DFT results

strontium tetraborate [No. 31]; vdW-DF3-opt2; V/N 8.4 Å³ per atom; vs experimental value: volume = 8.37 Å³/atom (diffraction)